First-principles data

According to PET-OMat-S (machine-learned potential), rhombohedral KNbO3 (R3m) (+1% biaxial strain in the (11-20) plane) has an E(ε) − E(0) of 1.616 meV/atom and an average in-plane stress (σxx + σyy)/2 (tensile > 0) of 1.841 GPa.

According to r²SCAN+rVV10, WNbS2TeSe (Pm) has a mass density of 7.097 g/cm3, a ⟨dNN⟩ of 2.511 angstrom, a unit cell dimension a of 5.820 angstrom, a b of 3.367 angstrom, a unit-cell edge length c of 13.17 angstrom and a ∠(a, c) of the conventional cell of 96.88 degrees.

According to PET-OMat-S (machine-learned potential), Al3InSb2Bi2 (Fmm2) has a V/N of 33.3 Å3/atom.

According to r²SCAN, Al3B2As5 (R3m) (+1.2% biaxial strain in the (10-10) plane) has a calculated min. direct gap of 0.694 eV.

According to LDA, CsBe4P3 (P4/mmm) (at 4 GPa) has a V/N of 15.0 Å3/atom.

According to GW (G0W0 from PBEsol), SrCa5O6 (C2/m) (-1.5% biaxial strain in the (001) plane) has a calculated electronic band gap of 5.64 eV.

According to GGA-PBEsol, SrPdPt2O6 (Cmmm) has an arithmetic mean of the Voigt and Reuss shear moduli of 58.09 GPa, an E_VRH of 158.4 GPa, a ν_VRH of 0.363, a polycrystalline longitudinal sound velocity of 5.395 km/s, a polycrystalline transverse sound velocity of 2.501 km/s and a θD from elastic constants of 364.7 K.

At the GGA-PBEsol level, Ag2CdZn3Al2S8 (P1) shows a static dielectric constant κ of 8.8.

At the HSE12 level, NaAlS2 (P-3m1) shows a calculated electronic band gap of 4.03 eV.

According to r²SCAN, titanite-type CaGe2O5 (C2/c) (+2% biaxial strain in the (001) plane) has a lowest zone-center optical phonon frequency (negative if imaginary) of 88.18 1/cm, an average high-frequency dielectric constant of 3.550 and an orientationally averaged refractive index in the long-wavelength limit of 1.884.

At the r²SCAN+SOC level, FeGa2Al6 (P-62m) shows an average DOS within approximately ±0.2 eV of the Fermi level of 0.258 states/eV per atom, a largest atomic spin magnetic moment of 0.731 Bohr magnetons and a largest absolute orbital contribution to an atom's magnetic moment of 0.005 Bohr magnetons.

According to SevenNet-l3i5 (machine-learned potential), Ba2HfSe4 (I4/mmm) has a V/N of 31.7 Å3/atom.

According to GGA-PBEsol, CdIn2HfO6 (R3) has an electron band mass of 0.26 m₀.

At the QSGW level, SrCa2SSe2 (Immm) shows a calculated electronic band gap of 4.21 eV.

At the MACE-MPA-0 (machine-learned potential) level, Be2GePbP4 (I-4) shows a lowest zone-center optical phonon frequency (negative if imaginary) of 83.91 1/cm.

As measured, Ga (Cmce) has a resistivity of 13.6 μΩ cm (polycrystal, 273 K, handbook value). According to GGA-PBEsol, elemental gallium-III (I4/mmm) has a bulk resistivity at room temperature of 7.6 micro-ohm cm.